Simulation summary

Within PBE+U, monoclinic GdKSiS4 (P2_1/m) is found to have a maximum spin magnetic moment on a single atom of 6.870 Bohr magnetons.
Within LDA, orthorhombic Zn2PbSeTe2 (Imm2) (remark: doubtful) is found to have an average electron effective mass of 0.25 mₑ.
Within PBE, HgCdTe2 (P-4m2) is found to have a crystallographic density Dx of 6.444 g/cm³, a mean nearest-neighbour distance of 2.873 Å, a lattice parameter along the a axis of 4.698 Å, a c of 6.633 Å and an average Cd-site bond length (4 nearest neighbors) of 2.870 Å.
Within HSE06@PBE, orthorhombic ordered HfSn0.5Ge0.5O4 (Immm) (under uniaxial strain of -1.2% in the [100] direction) is found to have a calculated minimum direct energy gap of 3.904 eV.
Within GFN1-xTB (tight binding), rhombohedral ordered Si0.5Ge0.25Sn0.25 (R3m) ((0001)-plane biaxial strain: -3.6%, cell clamped out of plane) is found to have a total energy per atom referenced to zero strain of 37.76 meV per atom and an average in-plane stress (σxx + σyy)/2 (tensile > 0) of -7.274 GPa.
Measurements on unstrained Tc (P63/mmc) find a band gap of 0 eV (a metal, no gap). Within PBE, hexagonal close-packed technetium (under uniaxial strain of +1.2% in the [1-100] direction) is found to have a calculated band gap of 0.00 eV.
orthorhombic ordered Mg0.75Zn0.25O (Cmmm) (-1% biaxial strain parallel to (001)) was studied in PBEsol, where its lowest optical-branch frequency at the BZ center (negative for an imaginary mode) equals 160.5 cm-1.
Within PBE, Ge3Si5C5Sn3 (R3m) (+3% biaxial strain in the (0001) plane) is found to have a lattice parameter along the a axis of 3.700 Å, a c of 70.99 Å, a crystallographic density Dx of 4.584 g/cm³, a mean nearest-neighbour distance of 2.119 Å, a min. C–1NN distance of 1.894 Å and a largest C–ligand distance in the first coordination shell of 2.252 Å.
Within SevenNet-l3i5 (machine-learned potential), tetragonal titanium hydride (TiH2) (I4/mmm) (lattice fixed to that of ZrH2) is found to have a Hill shear modulus of 31.09 GPa, an aggregate Young's modulus Y (VRH) of 78.95 GPa, a c11 of 111.3 GPa, a c12 of 56.43 GPa, a c13 of 29.36 GPa and a c33 of 78.61 GPa.
Measurements on Co (Fm-3m) find a saturation moment per atom of 1.75 μB (fcc, 0 K). fcc cobalt was studied in PBEsol, where its net magnetization equals 1.63 μ_B/atom.
Within PW91, tetragonal ordered Mg0.5Cd0.25Zn0.25O (P4/mmm) (-1% biaxial strain parallel to (100)) is found to have a total energy per atom referenced to zero strain of 1.688 meV per atom and an average in-plane stress (σxx + σyy)/2 (tensile > 0) of -2.518 GPa.
Within PBEsol, hexagonal ZnLi6S4 (P6_3mc) is found to have a c13 of 21.22 GPa, a c33 of 76.05 GPa, a c44 of 15.34 GPa, a Poisson's ratio (Voigt–Reuss–Hill average) of 0.351, a polycrystalline longitudinal elastic wave velocity vl of 5.162 km s⁻¹ and a transverse wave speed cT in a polycrystalline solid of 2.470 km s⁻¹.
trigonal ReZrS3Te (P3m1) ((0001)-plane biaxial strain: +2.4%, cell clamped out of plane) was studied in PBE+D3(BJ), where its mean nearest-neighbour distance equals 2.541 Å, its min. Te–1NN distance equals 2.919 Å and its largest Te–ligand distance in the first coordination shell equals 2.919 Å.
orthorhombic ordered GeS0.5Se0.5 (Pmn2_1) was studied in LDA, where its mean atomic volume equals 20.1 A^3/atom.
Within PBEsol, ZrTaTi2Si4 (Cmmm) (-0.5% uniaxial strain along [100]) is found to have a largest Ti–ligand distance in the first coordination shell of 2.921 Å and an average lateral strain of 0.157 %.
full-Heusler Ru2CrSi was studied in PBE (remark: not the ground state), where its formation energy equals -0.40 eV/atom.